Calculated properties

ScPdGe in P-62m by anisotropic Eliashberg theory in PBEsol => anisotropic Eliashberg Tc 1.8 K [lab value: superconducting temperature = 0.9 K (by resistivity and heat capacity, on a polycrystal)]
Li3ErI6 in C2 by r²SCAN+rVV10 => bulk modulus B 17 GPa
Ti2Re in P-3m1 by r²SCAN => shear modulus G 75 GPa, tensile modulus 199 GPa
(100) ZnBeSi2N4 surface in Pc by r²SCAN => surface formation energy 2.31 J/m²
Co2Ni3 in I4/mmm by PBEsol => mass per unit volume 9.39 g/cm3, decomposition energy (negative if stable) 10 meV per atom, total DOS at the Fermi energy 0.96 per eV per atom [lab value: Co0.4Ni0.6 (alloy, Fm-3m): density = 9 g/cm³ (film, electrodeposited)]
La5Os2O12 in C2/m by r²SCAN => mass per unit volume 7.30 g/cm3, decomposition energy (negative if stable) 44 meV per atom, cohesive energy of the solid 6.56 eV per atom
PrCo12B6 in R-3m by r²SCAN (remark: 4f moments left out) => maximum atomic magnetic moment μ_max 1.35 μB, magnetisation μ0M 0.59 T, abs(P(EF)) 27 %, energetic preference for ferromagnetism over the lowest-lying alternative ordering 22 meV per magnetic atom [lab value: saturation moment per atom = 0.442 μB (4 K, at 2 T)]
RaY2F8 in C2/m by r²SCAN => phononic thermal conductivity κph parallel to the crystallographic a axis at 300 K from the BTE at the r2SCAN level 2.94 W/(m K), b-axis κl at T = 300 K obtained by solving the BTE with the r²SCAN functional 2.45 W/(m K), r2SCAN BTE lattice thermal conductivity along c at 300 K 3.36 W/(m K), Λ at κ_cum/κL = 0.5 (r2SCAN phonon BTE, 300 K) 12.2 nm, r2SCAN-BTE orientationally averaged lattice thermal conductivity at 300 K in the isotopically pure limit 2.89 W/(m K), four-phonon scattering rate of heat-carrying phonons normalized to their total rate at 300 K (Boltzmann equation, r2SCAN functional) 7.0 %
Cu5Sn2 in Cmcm by r²SCAN => calculated band-gap energy 0.00 eV
pyrochlore Gd2Ru2O7 by r²SCAN (remark: the magnetic order is undecided) => maximum atomic magnetic moment μ_max 6.83 μB, magnetisation μ0M 0.00 T
NbFe4Al8 in I4/mmm by r²SCAN => atomic volume 13.8 Å^3/atom
LaLuO3 in Pnma by HSE06 => calculated minimum direct band gap 6.33 eV, calculated band-gap energy (incl. SOC) 6.30 eV [lab value: optical gap = 5.6 eV (at an unstated temperature, on a single crystal), optical gap = 5.6 eV (perovskite)]
MgV2O5 in Cmcm by HSE06 => calculated band-gap energy 3.81 eV
Sc4Al2O in I4/mmm by r²SCAN => width of the photon-energy range with indefinite permittivity 0.00 eV, CIELAB chroma 2, lightness L* 75, CIELAB a* 2, CIE b* 1, total solar absorptance of a smooth, flat surface 46 %
Ba2CoO3 in Immm by derived from displacements and Berry phases for the dielectric response (r²SCAN+rVV10) => lowest polar phonon frequency 133 cm-1
LiMg6 in P63/m, spin-orbit: if heavy by r²SCAN => α²F-weighted log-average phonon energy from r2SCAN, including any correction for SOC 21.5 meV, λ × mean-squared phonon energy from r2SCAN (SOC correction included, if any) 138 meV²
ZrSnSe4 in P-3m1, temperature: 900, bands: hse06, carriers: electrons, doping: 19 by strained cells' levels (r²SCAN, without spin-orbit coupling) => electron deformation potential 1.3 eV
(51-1) Fe8Al2Ge surface in C2/m by r²SCAN => surface formation energy 1.98 J/m²
chalcopyrite ZnSiAs2 in I-42d by an independent-particle absorption spectrum (r²SCAN+rVV10, shifted to HSE06's gap) => calculated absorption onset relative to the band gap 0.51 eV, Δn(589 nm) 0.100, refractive index n (λ = 589 nm) 3.72 [lab value: refractive index = 3.1 (experimental value quoted from a compilation)]
Mn2Fe3Al4 in P-3m1 by r²SCAN, for the best-conducting or the mean polarisation (remark: above a zero of ε1 at 2.04 eV that is too damped to count) => lowest plasmon energy (best-conducting or mean polarization) 18.05 eV
W3Mo in Fm-3m, (110) surface by r²SCAN => surface formation energy 3.41 J/m²
Li2Mn2Si2O7 in Ama2 by r²SCAN+U+rVV10 => bulk modulus B 107 GPa
Co5Ga6 in Immm, (001) surface by r²SCAN => workfunction 4.50 eV
Y5Pt3 in P63/mcm by r²SCAN => mass per unit volume 8.93 g/cm3, decomposition energy (negative if stable) 41 meV per atom, cohesive energy of the solid 5.76 eV per atom, total DOS at the Fermi energy 0.90 per eV per atom